* ScCdInO4(11-20) surface in R3m, No. 160, 3.5 Å film: DFT (PBE) avg. NN distance rNN 2.067 Å, film thickness measured between the outermost atomic centers 2.535 Å, minimum atomic pair distance r_min 1.947 Å
* LiNbO3-type LiTaO3, Zr-for-Ta substitution, 1 in 8: PBEsol+U calculated maximum gap around the Fermi energy 3.537 eV, calculated E_gap (HOMO-LUMO) 0.000 eV [lab value: undoped LiTaO3 (R3c): band gap = 4.5 eV (UV absorption edge)]
* β-Si3N4(0001) surface, 4.3 Å film: RPBE ionization potential (IP) 5.65 eV
* SiS2 in Pa-3, (001) surface, 5.7 Å film: hybrid DFT (HSE06) (remark: doubtful: the cells may differ in a second way, such as a distortion that only some of them made, so their differences needn't come from the stated change) ionization potential (IP) 6.84 eV
* Al2Sc3N5 in Immm, No. 71: DFT (PBEsol) volume per atom 10.1 Å³/atom
* K2Mg2SbAs in C2/c, Te substituting for As, 1 in 4: DFT (r2SCAN) unit-cell parameter a 9.434 Å, b-axis length 16.07 Å, c-axis length 6.728 Å, mean dopant-site bond length (CN = 4) 2.982 Å, volume change per atom 2.905 %
* MgSiO3 in C2/m, No. 12, neutral O vacancy (next to 1 Mg and 2 Si), 30-atom cell, from the pure elements: DFT (PBEsol) E_form 6.59 eV
* Pb4S3Se in R-3m, (11-20) surface, 6.3 Å film: DFT (PBEsol) work function φ 4.27 eV
* LiTi3S6 in P-3m1, No. 164, neutral Ti vacancy (site 1 of 2), 30-atom cell: GFN1-xTB (tight binding) (remark: doubtful: it relaxed to a cell whose proportions differ from the given one's by over 8%) N(E) within ~0.4 eV of EF 1.062 states/eV per atom
* Ag2NiSn(100) surface in Pmn21, No. 31, 6.8 Å film: DFT (r2SCAN) work function φ 4.60 eV
* rock salt AgCl(001) surface, 16.3 Å film: DFT-LDA electron affinity χ 5.05 eV [lab value: AgCl (Fm-3m): electron affinity = 3 eV]
* Hf3ZrNb4N8 in P-6m2, No. 187: DFT (PBEsol) volume per atom 10.9 Å³/atom
* Ni2Au3Al3(110) surface in P4mm, No. 99, 9.2 Å film: DFT (PBE) (remark: doubtful: it includes the strain energy of another functional's geometry) surface energy 0.94 J/m2
* CsKF2 in P4/mmm, No. 123: PBE+D3 volume per atom 24.5 Å³/atom
* Li2AgAlN2(100) surface in Pmn21, No. 31, 9.7 Å film: HSE06@PBE (remark: doubtful: the cells may differ in a second way, such as a distortion that only some of them made, so their differences needn't come from the stated change) ionization potential (IP) 3.65 eV
* Hf3InN4 in Pm-3m, No. 221: DFT (PBEsol) N(E) within ~0.4 eV of EF 0.273 states/eV per atom
* Ga4As2BrCl in Pm, No. 6: DFT (r2SCAN) maximum zone-centre phonon frequency ω_max of the modelled cell 301.3 cm-1, Ga2AsCl–Ga2AsBr mixing energy (Pmn21 endmembers as reference) 2.519 meV atom⁻¹
* ScTaPb4 in F222, No. 22: PET-OMAD-S (machine-learned potential) volume per atom 23.8 Å³/atom
* Fe2PtPd in P4/mmm, No. 123: DFT (PBE) formation enthalpy -0.15 eV/atom
* PdPt2Co3O6(010) surface in C2/m, No. 12, 8.4 Å film: DFT (PBEsol) net magnetization 0.14 μB/atom
* chalcopyrite CuInS2(110) surface in I-42d, No. 122, 7.8 Å film: SCAN electron affinity χ 4.30 eV [lab value: CuInS2 (chalcopyrite, I-42d): electron affinity = 4.04 eV]
* Al4AsP3 in P-43m, No. 215: DFT (PBE) formation enthalpy -0.59 eV/atom
* GaAlP2(11-20) surface in R3m, No. 160, 7.8 Å film: DFT (PBE) electron affinity χ 4.22 eV
* SnSi2(010) surface in Imm2, No. 44, 18.4 Å film, hydrogen-capped: DFT-LDA ionization potential (IP) 4.52 eV